Formula & Space group & System & Functional & Remark & Result & measured \\
\hline
CsRbNa2Cd2O4 & Cm & - & DFT-PBEsol & - & highest Gamma-point phonon wavenumber of the calculated cell 468.8 1/cm; mixing energy relative to CsNaCdO$_{2}$ and RbNaCdO$_{2}$ in the C2/m structure 1.121 meV/atom & - \\
L12 NbIr$_{3}$ & - & ε_[110] = +2%, uniaxial & rev-vdW-DF2 & - & volume 15.2 Å3/atom & unstrained NbIr3 (Pm-3m): volume = 14.75 Å³/atom (diffraction) \\
Ca4N2ClI & P-6m2 & -3% uniaxial strain along [11-20], other dimensions held & DFT-PBEsol & without LO-TO splitting & highest phonon wavenumber at q = 0 (without LO–TO splitting) 505 1/cm & - \\
Bi$_{2}$OSe$_{2}$ & C2/m, No. 12 & - & HLE16 & doubtful & m$_{h}$* (harmonic average over directions) 2.066 m_0 & - \\
CsRb$_{2}$BiF$_{6}$ & R3, No. 146 & - & PET-MAD-S 1.6 (machine-learned potential) & - & enthalpy of formation -2.85 eV/atom & - \\
AuO2F6 & P-1 & at 3 GPa & HSE06+D3(BJ) & - & lowest optical-branch frequency at the BZ center (negative for an imaginary mode) 100.4 1/cm & - \\
delafossite PdCoO$_{2}$ & - & ε_[0001] = +1%, uniaxial & PET-OMat-S (machine-learned potential) & - & E(ε) − E(0) 1.470 meV/atom; axial stress under uniaxial loading (tensile positive) 4.494 GPa & - \\
In$_{6}$AlN$_{7}$ & R3m, No. 160 & - & PET-OMat-S (machine-learned potential) & - & isotropic shear modulus μ (Hill approximation) 58.77 GPa; Hill-averaged Young's modulus 152.6 GPa; single-crystal elastic constant C11 215.3 GPa; single-crystal elastic constant C12 85.29 GPa; single-crystal elastic constant C13 70.10 GPa; single-crystal elastic constant C33 253.2 GPa & - \\